First-principles data

tetragonal yttrium fluoroselenide (space group #129), neutral V_Y center, supercell of 24 atoms | LDA (remark: doubtful) | calculated maximum bandgap in the neighbourhood of the Fermi energy 1.353 eV
SrBi2O4 (space group C2/m) | RS-DDH | calculated maximum bandgap in the neighbourhood of the Fermi energy 4.450 eV | calculated energy separation between the highest filled and lowest empty states 4.450 eV
LiNbO3-type zinc metatitanate, Mg_Ti center, 25% Mg doping | SCAN0 | calculated maximum bandgap in the neighbourhood of the Fermi energy 3.102 eV | total spin magnetic moment of the cell 2 μ_B | largest atomic spin magnetic moment 0.489 μ_B [measured: undoped ZnTiO3 (R-3): band gap = 3.1 eV]
rhombohedral ordered In0.5Ga0.125Al0.375Sb (space group #160), Si_In center (site 1 of 2), on 1 of 8 sublattice sites | r²SCAN | calculated maximum bandgap in the neighbourhood of the Fermi energy 0.228 eV | calculated energy separation between the highest filled and lowest empty states 0.000 eV
C-type lutetium pyrosilicate, Rh_Lu center, on 1 of 6 sublattice sites | HSE06 | calculated maximum bandgap in the neighbourhood of the Fermi energy 4.157 eV | calculated energy separation between the highest filled and lowest empty states 4.157 eV [measured: undoped Lu2Si2O7 (C2/m): optical gap = 7.15 eV (10 K, exciton peak in synchrotron VUV luminescence excitation)]
Sr5Cu2O8 (space group I4/mmm), Ba substituting for Sr (site 2 of 2), 1 in 15 | AM05 | calculated maximum bandgap in the neighbourhood of the Fermi energy 0.436 eV | calculated energy separation between the highest filled and lowest empty states 0.436 eV
monoclinic ordered Mg0.375Cd0.25Zn0.375O (space group #6), Al_Zn center (site 3 of 3), on 1 of 6 sublattice sites | HSE06 | calculated maximum bandgap in the neighbourhood of the Fermi energy 2.026 eV | calculated energy separation between the highest filled and lowest empty states 0.000 eV
monoclinic calcium metavanadate (space group #12), Cr_V center, 16.7% Cr doping | HSE06 (remark: doubtful) | calculated maximum bandgap in the neighbourhood of the Fermi energy 3.289 eV
orthorhombic ClKO2 (space group #63), Br_Cl center, on 1 of 8 sublattice sites | OFR2 | calculated maximum bandgap in the neighbourhood of the Fermi energy 2.150 eV | calculated energy separation between the highest filled and lowest empty states 2.150 eV
monoclinic Ag2HgSe2SiTe2 (space group #5), neutral Se_Si center, supercell of 32 atoms | HSE06 | calculated maximum bandgap in the neighbourhood of the Fermi energy 0.919 eV | calculated energy separation between the highest filled and lowest empty states 0.919 eV
monoclinic ordered GaP0.375As0.625 (space group #3) | GW (G0W0 from r2SCAN) (remark: doubtful: the step to a band edge, which was taken from another method's bands, may not hold here) | calculated maximum bandgap in the neighbourhood of the Fermi energy 1.684 eV | calculated energy separation between the highest filled and lowest empty states 1.684 eV
Ga4NP3 (space group R3m) | LC-ωPBE | calculated maximum bandgap in the neighbourhood of the Fermi energy 4.875 eV | calculated energy separation between the highest filled and lowest empty states 4.875 eV